First-principles data

| Crystal | Space group | System | Functional | Remark | Result | experiment |
|---|---|---|---|---|---|---|
| HfZrSe3Te | P3m1 | - | r2SCAN+rVV10 | - | DOS within ~0.2 eV of E_F 0.152 states/eV per atom | - |
| ZnAlBTe4 | I-4 | - | DFT-LDA | - | atomic volume 27.0 Å³/atom | - |
| VFe3 | Pm-3m | under uniaxial strain of +0.5% in the [111] direction | SCAN | doubtful | DOS within ~0.2 eV of E_F 0.861 states/eV per atom; average Fermi velocity 2.433 10⁵ m/s; spin polarization around the Fermi energy -92.85 %; maximum atom-resolved spin moment 2.315 Bohr magnetons; energy difference ΔE with respect to the unstrained lattice -1.315 meV per atom; uniaxial normal stress (compression negative) -3.801 GPa | - |
| MgK2ZnF6 | Fm-3m | - | GAM | - | conduction-band effective mass 0.54 m₀ | - |
| GaB2NP2 | P3m1 | - | TASK | - | conduction-band effective mass 0.23 m₀ | - |
| Fr2LuAgI5Br | I4mm | - | hybrid DFT (HSE06) | - | calculated E_g 3.25 eV | - |
| YAlOSe2 | P4/nmm | - | DFT (PBEsol) | - | atomic volume 18.8 Å³/atom | - |
| HgZn4Se4Te | Imm2 | - | Stillinger-Weber (force field) | - | shear modulus (VRH average) 24.91 GPa; Hill Young's modulus E_H 66.22 GPa; ν_VRH 0.329; v_L (polycrystal) 4.019 km/s; transverse acoustic velocity v_T in polycrystalline form 2.027 km/s; θ_D from the mean sound velocity 232.0 K | - |
| Ga2Se2Te | I41md | under uniaxial strain of -2% in the [001] direction | hybrid DFT (HSE06) | - | calculated E_g 2.63 eV | - |
| CaMg2Bi2 | P-3m1 | under 2 GPa pressure | DFT (r2SCAN) | - | a 4.680 Å; unit-cell parameter c 7.565 Å; theoretical density 5.863 g/cm^3; average nearest-neighbor distance ⟨d_NN⟩ 2.954 Å; smallest first-neighbour distance of calcium 3.258 Å; maximum distance from Ca to its first-shell neighbors 3.258 Å | CaMg2Bi2 (Al2CaSi2 type, P-3m1) at ambient pressure: density = 5.8 g/cm³ (direct density measurement); CaMg2Bi2 (P-3m1) at ambient pressure: a = 4.73, c = 7.68 Å (diffraction) |
| ScPdZn | Cmcm | - | DFT (r2SCAN) | - | enthalpy of formation -0.75 eV per atom | - |
| CsVS2 | C2/c | - | SevenNet-l3i5 (machine-learned potential) | without LO-TO splitting | highest optical phonon frequency at Γ 453 cm^-1 | - |